Simulation summary

Compound & Space group & System & Theory & Remark & Result & measured \\
\hline
zirconium titanium platinum silicide ZrTi$_2$Pt$_3$Si$_3$ & P3m1 & - & GGA-PBEsol & - & ΔE$_f$ -1.0 eV atom⁻¹ & - \\
silver cadmium thorium telluride Ag$_2$CdThTe$_4$ & P2/m & - & r2SCAN meta-GGA & - & electron effective mass 0.31 m₀ & - \\
copper(II) sulfide & Pmmn & - & HSE06+D3(BJ) & - & average volume per atom 16 Å³ per atom & CuS (P63/mmc): volume 17.01 Å³/atom (diffraction) \\
intermetallic YCoAl$_2$ & Cmcm & - & AM05 & - & average volume per atom 17 Å³ per atom & - \\
Sc2BN3 & C2/m & - & GGA-PBEsol & - & ΔE$_f$ -1.1 eV atom⁻¹ & - \\
barium zirconium lead oxide Ba$_3$Zr$_2$PbO$_9$ & P-3m1 & -0.75% biaxial strain in the (0001) plane & r2SCAN meta-GGA & without LO-TO splitting & highest phonon wavenumber at q = 0 (without LO–TO splitting) 786 1/cm & - \\
copper magnesium platinum antimonide CuMgPtSb & F-43m & - & r2SCAN meta-GGA & - & D$_{calc}$ 9.969 g/cm^3; avg. NN distance r$_{NN}$ 2.797 Å; lattice parameter along the a axis 6.460 Å; average distance from the Cu site to its 8 nearest neighbors 2.797 Å & - \\
intermetallic LiZrRhPb & F-43m & - & DFT-LDA & - & electron effective mass 2.91 m₀ & - \\
magnesium cadmium oxide Mg$_2$CdO$_3$ & Immm & - & MACE-MPA-0 (machine-learned potential) & - & ΔE$_f$ -1.7 eV atom⁻¹ & - \\
ordered Zr$_{0.5}$Ti$_{0.5}$Si$_2$ & C2/m & - & SG4 & - & ΔE$_f$ -0.5 eV atom⁻¹ & - \\
cobalt manganese oxide Co$_2$Mn$_3$O$_8$ & P6$_3$mc & - & GGA-PBEsol & not the ground state & ΔE$_f$ -1.5 eV atom⁻¹ & - \\
MnIrCoGe & F-43m & at 12 GPa & HSE06 hybrid DFT & - & average volume per atom 13 Å³ per atom & - \\
Hf2Se3Te & P3m1 & -1.5% uniaxial strain along [1-100] & rVV10 & - & average volume per atom 27 Å³ per atom & - \\
Ga$_2$SiTe & I-42d & - & GGA-PBEsol & - & ΔE$_f$ -0.1 eV atom⁻¹ & - \\
intermetallic RhNiCuAl$_3$ & P4mm & - & MACE-MPA-0 (machine-learned potential) & - & arithmetic mean of the Voigt and Reuss shear moduli 70.66 GPa; polycrystalline Young's modulus (Hill) 185.1 GPa; C11 217.8 GPa; C12 132.6 GPa; C13 135.2 GPa; C33 220.0 GPa & - \\
LiCu$_2$VSe$_3$S & Cm & - & HSE06 hybrid DFT & - & Se–neighbour distance averaged over the 4 closest atoms 2.429 Å; S–neighbour distance averaged over the 4 closest atoms 2.293 Å & - \\
cubic lanthanum aluminate & Pm-3m & - & PBE0 & - & theoretical E$_{gap}$ 5.6 eV & LaAlO3 (perovskite, R-3c): band gap 5.6 eV \\
intermetallic TaRhAl & Imma & - & GAM & - & ΔE$_f$ -0.6 eV atom⁻¹ & - \\
Ta$_2$HfC$_2$Si & I4mm & on the lattice of Ta2NbC2Si & HISS & - & DOS near E$_F$ (about ±0.2 eV) 0.199 states/eV per atom & - \\
RuPSe & P2$_1$/c & at 3 GPa & GGA-PBEsol & - & min. optical phonon freq. at Γ (imag. as negative) 134.4 1/cm & - \\
AgTlSSe & I2$_1$2$_1$2$_1$ & - & r2SCAN meta-GGA & - & D$_{calc}$ 6.421 g/cm^3; avg. NN distance r$_{NN}$ 2.576 Å; lattice parameter along the a axis 5.958 Å; length of lattice vector b 6.120 Å; cell length c 12.01 Å; average distance from the Tl site to its 4 nearest neighbors 2.633 Å & - \\
zirconium scandium gallium carbide Zr$_6$ScGa$_2$C$_3$ & C2/m & - & GGA-PBEsol & - & min. optical phonon freq. at Γ (imag. as negative) -91.57 1/cm & - \\
platinum aluminum silicide PtAlSi & P4/nmm & - & optB86b-vdW & - & ΔE$_f$ -0.7 eV atom⁻¹ & - \\
VMoNbS6 & Cm & +2% biaxial strain in the (001) plane & r²SCAN+D3(BJ) & - & longest Nb bond length in the first coordination shell 2.479 Å; lattice strain perpendicular to the (001) planes -0.809 % & - \\